A thin film exposing the (110) face of Li (about 10 Å thick, with Na for the outermost Li) was studied in GGA-PBE, where its computed E$_{gap}$ equals 0.0 eV.
The neutral point defect Ar$_\text{i}$ in ordered ZnSe$_{0.5}$Te$_{0.25}$S$_{0.25}$ (I-42m) (32-atom cell, from the pure elements) was studied in GGA-PBEsol, where its ΔE$_f$ equals 3.7 eV.
Experiment gives Sb2Se2Te (R3m) a volume of 28.79 Å³/atom (diffraction). Sb$_2$Se$_2$Te (R3m) was studied in PET-OMAD-S+D3(BJ) (machine-learned potential), where its cell volume per atom equals 26 Å3/atom.
Within r²SCAN, Sn$_4$As$_3$ (R-3m) (remark: doubtful: it includes the strain energy of another functional's geometry) is found to have a formation enthalpy of -0.1 eV atom⁻¹.
Within SevenNet-0 (machine-learned potential), In$_3$PSb$_2$ (Imm2) is found to have a bulk modulus of 39 GPa.
Within GGA-PBEsol, the point defect Sc$_\text{Ti}$ (site 1 of 2) in Ti$_2$WHfO$_8$ (Pm) (1 in 8) (remark: doubtful) is found to have a DOS near E$_F$ (about ±0.4 eV) of 0.174 states/eV per atom.
Within DFT-LDA, the point defect Bi$_\text{Ge}$ (site 1 of 2) in ordered Si$_{0.5}$Ge$_{0.5}$ (P6$_3$mc) (1 in 16) (remark: doubtful: it includes the strain energy of another functional's geometry) is found to have an energy of substitution of 1.5 eV.
The point defect Ge$_\text{Si}$ in Mn5Si3-type Ti$_5$Si$_3$ (8.33% Ge) was studied in r²SCAN, where its DOS near E$_F$ (about ±0.4 eV) equals 0.636 states/eV per atom.
The (100) surface of InAlP2 (Pmn21) (6.0 Å film) was studied in GGA-PBEsol, where its CBM depth below vacuum equals 4.4 eV.
Ta$_2$HfSi$_6$ (C222) was studied in GGA-PBEsol, where its cell volume per atom equals 15 Å3/atom.
Within PBE+D3(BJ), a 2D sheet of VCl$_3$ (R-3) (1 layer) is found to have a workfunction of 5.8 eV.
Within AM05, the HfNF(1 1 0) surface (F-43m) (16.3 Å film) is found to have an ionization energy of 4.8 eV.
In the lab, CrAs (zincblende, F-43m) shows a saturation moment per atom of 1.5 μB (film, 300 K, epitaxial on GaAs(001), field in plane, SQUID magnetometry). Within GGA-PBE, CrAs (Pnma) is found to have a magnetic moment of 1.2 μ_B/atom.
K4MgNi3F12 (Im-3m) was studied in r²SCAN (remark: not the ground state), where its m$_h$* (harmonic average over directions) equals 1.217 m_e, its highest spin magnetic moment among all atomic sites equals 1.790 μ_B and its mixing enthalpy with respect to Pm-3m KNiF$_3$ and Pm-3m KMgF$_3$ equals -2.673 meV atom⁻¹.
Within HSE06@PBE, the point defect N$_\text{O}$ (site 3 of 3) in CaSr$_2$TeO$_6$ (P2$_1$/c) (8.33% N) is found to have a computed gap between the highest occupied and lowest unoccupied levels of 1.877 eV, a net spin magnetization integrated over the cell of 1 μ_B and a highest spin magnetic moment among all atomic sites of 0.272 μ_B.
The (010) surface of HfZrSi2 (Pmc21) (5.2 Å film) was studied in PET-OMat-S (machine-learned potential), where its surface energy equals 2.2 J/m2.
The point defect As$_\text{Si}$ in fluorite-type CoSi$_2$ (Fm-3m) (1 in 16) was studied in r²SCAN, where its DOS near E$_F$ (about ±0.4 eV) equals 0.290 states/eV per atom.
Within PBE+D3(BJ), GeSi$_2$N$_4$ (R3m) is found to have a computed widest band gap in the vicinity of the Fermi level of 2.471 eV and a computed gap between the highest occupied and lowest unoccupied levels of 2.471 eV.
Within r²SCAN, the (001) surface of LaNiBN (P4/nmm) (14.9 Å film) is found to have a DOS near E$_F$ (about ±0.2 eV) of 0.528 states/eV per atom.
Within GGA-PBE, the MnMgK$_2$F$_6$(1 1 0) surface (C2/m) (9.3 Å film) is found to have a CBM depth below vacuum of 1.4 eV.
the ordered AgBr$_{0.5}$I$_{0.5}$(11-20) surface (R3m) (8.9 Å film) was studied in GGA-PBE (remark: doubtful: it includes the strain energy of another functional's geometry), where its surface energy equals 0.1 J/m2.
When CdS (P63mc) is measured, the electron affinity is 4.8 eV (single crystal, photoemission). The (10-10) surface of wurtzite CdS (P63mc) (7.2 Å film) was studied in GGA-PBEsol, where its CBM depth below vacuum equals 4.3 eV.
A 2D sheet of ZrSSe (R3m) (2 layers) was studied in PBE+D3(BJ) (remark: doubtful), where its CBM depth below vacuum equals 5.6 eV.
ordered GaS$_{0.5}$Se$_{0.5}$ (P-6m2) was studied in PBE+D3(BJ), where its Voigt–Reuss–Hill shear modulus equals 20.09 GPa, its aggregate Young's modulus Y (VRH) equals 49.98 GPa, its elastic stiffness constant C$_{11}$ equals 101.1 GPa, its elastic stiffness constant C$_{12}$ equals 26.59 GPa, its elastic stiffness constant C$_{13}$ equals 11.04 GPa and its elastic stiffness constant C$_{33}$ equals 35.58 GPa.
Y2Fe3CoB4 (C222) was studied in MACE-MPA-0 (machine-learned potential), where its bulk modulus equals 143 GPa.
Ni$_3$Pt$_4$ (Cm) was studied in PET-OMat-S (machine-learned potential), where its Voigt–Reuss–Hill shear modulus equals 74.03 GPa and its aggregate Young's modulus Y (VRH) equals 199.5 GPa.
Within r2SCAN+D3(BJ), a sheet of In3Ga3S2Se4 (Cm) (2 layers) is found to have an energy of cleavage of 0.3 J/m2.
As measured, La2WO6 (phase not stated) has a formation enthalpy of -2807 kJ/mol. La2WO6 (R-3) was studied in GGA-PBE, where its formation enthalpy equals -2.9 eV atom⁻¹.
A 2D sheet of BiSb$_3$Se$_3$Te$_3$ (Pm) (1 layer) was studied in PET-OMat-S+D3(BJ) (machine-learned potential), where its energy of cleavage equals 0.4 J/m2.
Within DFT-LDA, thortveitite (Sc$_2$Si$_2$O$_7$) (C2/m) is found to have an average distance d$_{avg}$ from Si to the 4 nearest atoms of 1.628 angstrom.
ScSbSeTe$_2$ (R3m) was studied in PET-OMAD-S+D3(BJ) (machine-learned potential), where its lowest optical phonon frequency at Γ (imaginary shown as negative) equals 58.94 cm-1.
Within SevenNet-0 (machine-learned potential), HfSnGeSiO$_8$ (P2) is found to have a bulk modulus of 211 GPa.